Simulation summary

Within r²SCAN-L, Ag2GaBSe4 (I-4) is found to have an electron band mass of 0.13 m₀.
Within DFT-r2SCAN, PtPdTe4 (P-3m1) (remark: doubtful: the average over energy may be far from the value at the Fermi level itself, and can even change the other way) is found to have a density of electronic states g(E) within roughly 0.2 eV on either side of the Fermi level of 0.427 states/eV per atom.
PtCu2Al (F-43m) was studied in SevenNet-0 (machine-learned potential), where its atomic volume equals 13.3 Å³/atom.
RbCs3KF5 (Cm) was studied in GW (G0W0 from PBE), where its calculated band-gap energy equals 8.44 eV.
Within DFT-PBEsol, Ag3NbSeTe3 (R3m) is found to have a calculated band-gap energy of 0.95 eV.
Ca2SnS3 (P-3m1) was studied in DFT-r2SCAN, where its atomic volume equals 23.9 Å³/atom.
ordered AlP0.8As0.2 (I-4) was studied in GFN1-xTB (tight binding), where its atomic volume equals 21.4 Å³/atom.
Lu3ScC2Cl4 (Pm) was studied in SevenNet-l3i5+D3(BJ) (machine-learned potential), where its VRH shear modulus G equals 21.09 GPa, its Hill-averaged Young's modulus equals 53.61 GPa, its highest phonon frequency at q = 0 for the cell used in the calculation equals 562.4 cm^-1, its ΔE_mix vs. R-3m Lu2CCl2 and R-3m Sc2CCl2 equals 0.008 meV atom⁻¹ and its ν_VRH equals 0.271.
In the lab, Cs2AgBiCl6 (Fm-3m) shows a highest zone-centre phonon of 280 cm⁻¹ (single crystal, Raman spectroscopy at 532 nm). Within DFT-PBEsol, Cs2AgBiCl6 double perovskite (Fm-3m) (remark: without LO-TO splitting) is found to have a top zone-centre optical mode of 273 cm^-1.
AlSI (C2/m) was studied in r²SCAN+rVV10, where its atomic volume equals 29.8 Å³/atom.
MgIn3 (Pm-3m) was studied in AM05 (remark: doubtful), where its mean carrier speed at the Fermi energy equals 12.48 10⁵ m/s.
Within HISS, ordered Cu2FeSi0.5Ge0.5S4 (Pm) is found to have a calculated band-gap energy of 2.60 eV.